{"formula": "ordered Hf0.25Zr0.25Ti0.5S2", "sg": "No. 35", "case": "+2% isotropic strain within the (001) plane", "xc": "r2SCAN", "hole mass (harmonic mean over directions) [m_e]": 0.342}
{"formula": "AsSbSeTe2", "sg": "No. 44", "xc": "PBE", "volume [Å³/atom]": 28}
{"formula": "Ca3SbN", "sg": "No. 221", "case": "ε_[110] = +2%, uniaxial", "xc": "PET-OMat-S (machine-learned potential)", "volume [Å³/atom]": 23, "expt.": "unstrained Ca3SbN (Pm-3m): volume 22.87 Å³/atom (diffraction)"}
{"formula": "LuBiAl2O6", "sg": "No. 123", "xc": "MACE-MPA-0 (machine-learned potential)", "bulk modulus [GPa]": 190}
{"formula": "BaZnOSe", "sg": "No. 6", "case": "under biaxial strain of +3% in the (001) plane, other dimensions fixed", "xc": "PBE", "mean electron mass [m_e]": 0.36}
{"formula": "GdN", "sg": "Fm-3m", "case": "-3% biaxial strain in the (001) plane", "xc": "PBEsol", "net moment [μB/atom]": 3.5, "expt.": "unstrained GdN (Fm-3m): saturation moment per atom 3.3 μB (0 K)"}
{"formula": "NaS", "sg": "P63/mmc", "case": "started as NiAs type", "xc": "PET-OMat-S (machine-learned potential)", "volume [Å³/atom]": 20, "expt.": "NaS (R-3m): volume 26.23 Å³/atom (diffraction)"}
{"formula": "ordered Hf0.5Zr0.5O2", "sg": "No. 115", "case": "ε_[100] = -2%, uniaxial", "xc": "PET-OMAD-S (machine-learned potential)", "volume [Å³/atom]": 11}
{"formula": "Cd3Hg3Be5ZnS12", "sg": "P31m", "case": "-4.5% biaxial strain in the (0001) plane", "xc": "PBE", "computed smallest direct gap [eV]": 0.392}
{"formula": "Sn4S7Se", "sg": "R3m", "xc": "PBE0@PBE", "computed smallest direct gap [eV]": 2.462}
{"formula": "Ca2SbH", "sg": "No. 187", "case": "P = 6 GPa", "xc": "PBEsol", "hole mass (harmonic mean over directions) [m_e]": 0.939}
{"formula": "InSb-I", "xc": "CHGNet 0.3.0 (machine-learned potential)", "volume [Å³/atom]": 37, "expt.": "volume 34.12 Å³/atom (diffraction)"}
{"formula": "Sr3MnTa2O9", "sg": "No. 164", "xc": "PBE+U", "energy of formation [eV/atom]": -3.3}
{"formula": "InSe", "case": "sheet, in-plane ε_xx = ε_yy = +4.8%", "xc": "rSCAN", "remark": "doubtful", "hole mass (harmonic mean over directions) [m_e]": 1.839}
{"formula": "Mg2Si", "sg": "Fm-3m", "xc": "GW (G0W0 from PBE)", "computed band gap [eV]": 0.6, "expt.": "band gap 0.77 eV (cubic)"}
{"formula": "In2GaAlSe6", "sg": "P-6m2", "xc": "SevenNet-l3i5 (machine-learned potential)", "bulk modulus [GPa]": 52}
{"formula": "ordered Ge0.5Si0.5O2", "sg": "No. 65", "xc": "LDA", "static permittivity": 11}
{"formula": "alpha-Ti", "case": "ε_[1-100] = +1.5%, uniaxial", "xc": "revPBE", "volume [Å³/atom]": 18, "expt.": "unstrained Ti (P63/mmc): volume 17.66 Å³/atom (diffraction)"}
{"formula": "BiFeO3", "sg": "No. 160", "xc": "r2SCAN", "hole mass (harmonic mean over directions) [m_e]": 1.108, "largest spin moment on one atom [μB]": 3.958, "expt.": "BiFeO3 (R3c): ordered moment 3.9 μB (for Fe, give or take 0.2, including the spin that spreads onto neighbouring oxygen, at 5 K, by inelastic neutron scattering, on a single crystal)"}
{"formula": "KScNiF6", "sg": "No. 74", "xc": "r2SCAN", "net moment [μB/atom]": 0.0}
{"formula": "α-quartz SiO2", "sg": "P3121", "case": "+2% uniaxial strain along [0001]", "xc": "PBE0@PBE", "computed smallest direct gap [eV]": 8.684, "expt.": "unstrained SiO2 (P42/mnm): optical gap 8.75 eV (single crystal, 290 K, optical absorption threshold)"}
{"formula": "ordered In0.5Ga0.5N", "sg": "No. 8", "case": "ε_[001] = +1.5%, uniaxial", "xc": "PBEsol", "hole mass (harmonic mean over directions) [m_e]": 0.185, "energy relative to the unstrained cell [meV/atom]": 2.196, "uniaxial stress, positive in tension [GPa]": 3.676}
{"formula": "ordered In0.625Ga0.375Te", "sg": "No. 156", "case": "cell parameters taken from In5Ga3Se8", "xc": "r2SCAN+D3(BJ)", "mean distance to the nearest neighbour [Å]": 2.621, "mean distance from the Te site to its 3 nearest neighbours [Å]": 2.685}
{"formula": "Mg5Co9P7", "sg": "P-6", "case": "-2% uniaxial strain along [0001]", "xc": "SCAN", "density of states within about 0.4 eV of the Fermi level [states/eV per atom]": 0.597}
{"formula": "CdZnSn2O6", "sg": "R3", "case": "+1.5% biaxial strain in the (10-10) plane", "xc": "LDA", "mean in-plane stress, positive in tension [GPa]": 3.211}
{"formula": "Ge2BiSb3Te8", "sg": "Cm", "case": "-0.8% uniaxial strain along [100]", "xc": "PBEsol", "remark": "doubtful: the gap is so narrow that the bands may be crossed or inverted", "computed smallest direct gap [eV]": 0.148}
{"formula": "ordered KTa0.5Nb0.5O3", "sg": "No. 123", "case": "+0.5% isotropic strain within the (110) plane", "xc": "PET-MAD-S 1.6 (machine-learned potential)", "volume [Å³/atom]": 13}
{"formula": "Heusler TaRu2Al", "xc": "r2SCAN", "computed band gap [eV]": 0.0}
{"formula": "Ni4AgCuBi2", "sg": "No. 6", "case": "cell parameters taken from Ni4AgCuSn2", "xc": "PBEsol", "computed band gap [eV]": 0.0}
{"formula": "ordered In0.5Al0.5As0.5Sb0.5", "sg": "No. 25", "xc": "PET-OMat-S (machine-learned potential)", "lowest optical phonon at the zone centre (negative if imaginary) [cm⁻¹]": 58.79}
{"formula": "PbSi2Ge3", "sg": "No. 119", "xc": "MACE-MPA-0 (machine-learned potential)", "bulk modulus [GPa]": 52}
{"formula": "RbBi2", "sg": "No. 227", "case": "-1% isotropic strain within the (001) plane", "xc": "PBE", "density [g/cm³]": 7.308, "mean distance to the nearest neighbour [Å]": 3.599, "shortest distance from Rb to its first shell of neighbours [Å]": 3.998, "longest distance from Rb to its first shell of neighbours [Å]": 4.205, "strain normal to the (001) plane [%]": 1.847}